DFT results

According to r2SCAN, the (21-30) surface plane of SrSn3O4 (space group #190) has a γ_surf of 0.46 J m⁻². According to r2SCAN, ordered Zr0.8Ti0.2C (space group #166) has a calculated density of 6.28 g cm⁻³, a ΔE vs. competing phases of 39 meV atom⁻¹, a cohesion energy of 7.51 eV/atom and a Fermi-level density of states of 0.13 per eV per atom. According to r2SCAN, the (100) surface plane of WBe12 (space group #139) has a γ_surf of 2.47 J m⁻². According to r2SCAN, the (21-31) surface of Ti6Si2B (space group P-62m) has a γ_surf of 2.53 J m⁻². At the r²SCAN+rVV10 level, the neutral Se vacancy in defect chalcopyrite mercury gallium selenide (Se-rich) shows an energy of formation of 2.13 eV. According to r2SCAN, tricalcium aluminate (space group #139) has an energy of the next band above the CBM at the same k-point, relative to the CBM of 1.24 eV, a smallest energy separation to the next band among states near the valence band maximum of 0.16 eV, a smallest principal effective mass of holes of 0.72 m_e, a splitting between the spin-up and spin-down valence band maxima of 0.00 eV and a separation ΔE between the top valence band and the next lower band at the hole band edge of 0.20 eV. According to r²SCAN+rVV10, the (012) surface plane of TaS5 (space group #11) has an E_vac − EF of 4.90 eV. At the the study of doping limits (r²SCAN, against HSE06's band edges) level, Ag2MgGeO4 (space group #7) shows a p-type pinning energy relative to the VBM of 0.73 eV and an upper limit of the Fermi level under n-type doping, measured down from the CBM of -0.10 eV. At the r2SCAN level, Fe3Al2Si (space group #164) (remark: the magnetic order is undecided) shows a largest atomic magnetic moment of 1.12 Bohr magnetons, a net magnetization of 0.00 T, an abs((N_↑ − N_↓)/(N_↑ + N_↓)) at EF of 0.00 % and an E(lowest non-FM order) − E(FM) of -2 meV per magnetic atom. According to r²SCAN+rVV10, Ti2Ni3Ir3 (space group #99) has a formation enthalpy of -0.59 eV/atom. At the r2SCAN level, Zn8In7Al8SbO32 (space group C2/m) shows an ε∞ (r2SCAN) of 3.93. At the r²SCANh level, CdZn3Se4 (space group P-43m) shows a net magnetic moment μ of 0.00 μB per atom. According to r2SCAN, the neutral Fe vacancy in MnFe7 (space group #139) has a ΔM_tot per vacancy of -1.59 Bohr magnetons. At the r2SCAN level, NaV4O8 (space group #8) shows a cell volume per atom of 10.9 Å3/atom. According to r2SCAN, Cu6ZnAl3 (space group #156) has a calculated density of 6.21 g cm⁻³, a ΔE vs. competing phases of 224 meV atom⁻¹, a cohesion energy of 3.55 eV/atom and a Fermi-level density of states of 0.34 per eV per atom. According to r2SCAN, the (10-11) surface plane of Ti4SiN3 (space group #194) has a γ_surf of 1.93 J m⁻². At the r2SCAN level, AgCuHgSnTe4 (space group #82) shows a modulus of rigidity (G) of 17 GPa and an E of 44 GPa. According to r2SCAN, the (170) surface plane of CaIrSn2 (space group #63) has a γ_surf of 0.87 J m⁻². At the r2SCAN level, the (100) surface plane of CaPt4Si2 (space group #136) shows a γ_surf of 1.31 J m⁻². At the r2SCAN level, a neutral Ba vacancy in Ba2La2Se5 (space group Cmce) (Ba-rich) shows an energy of formation of 6.18 eV. According to r2SCAN, the (10-1) surface plane of Li4CoSbO6 (space group #5) (remark: on (10−1), O next to Sb, H to O and Sb) has a DFT-r2SCAN reaction barrier for H2O dissociation from the adsorbed molecular precursor of 0.32 eV and a transition-state energy ETS for dissociative adsorption of H2O (r²SCAN) of -0.46 eV. At the r2SCAN level, the (10-1) surface plane of Ta2S3 (space group #11) shows a r²SCAN adsorption energy of H of 0.23 eV. According to r2SCAN, HfMoSb4 (space group #8) has a calculated density of 9.12 g cm⁻³, a ΔE vs. competing phases of -5 meV atom⁻¹, a cohesion energy of 3.93 eV/atom and a Fermi-level density of states of 0.07 per eV per atom. According to r²SCAN+U, Y2CrSbO7 (space group #74) (remark: the magnetic order is undecided) has a largest atomic magnetic moment of 2.48 Bohr magnetons, a net magnetization of 0.26 T and an E(lowest non-FM order) − E(FM) of 0.0 meV per magnetic atom. Experimentally, Y2CrSbO7 (pyrochlore, Cr/Sb disordered, Fd-3m) has a saturation moment per atom of 0.2355 μB (powder, in a saturating field, SQUID magnetometry). At the HSE06 level, Bi2Sn3O9 (space group #176) shows a cell volume per atom of 18.5 Å3/atom. At the HSE06 level, CsNd2CuS4 (space group #63) (remark: 4f moments left out) shows a net magnetic moment μ of 0.00 μB per atom. According to r2SCAN, the neutral Zn vacancy in K4ZnAs2 (space group #166) (Zn-rich) has an energy of formation of 1.87 eV. At the HSE06 level, germanium dioxide (space group #72) shows a computed Eg^dir of 5.47 eV. Experimentally, GeO2 (rutile, P42/mnm) has a band gap of 4.68 eV (10 K, optical absorption). At the r2SCAN level, V4MoMn (space group #123) shows a largest atomic magnetic moment of 2.11 Bohr magnetons, a net magnetization of 0.00 T and an abs((N_↑ − N_↓)/(N_↑ + N_↓)) at EF of 0.00 %. According to r2SCAN, Fe6CoSi (space group #123) has a cell volume per atom of 11.4 Å3/atom. According to r2SCAN, Sm2RhGe3 (space group P63/mmc) (remark: 4f moments left out) has a net magnetic moment μ of 0.00 μB per atom. According to HSE06, Na5YO4 (space group Pmmn) has a computed bandgap of 3.93 eV.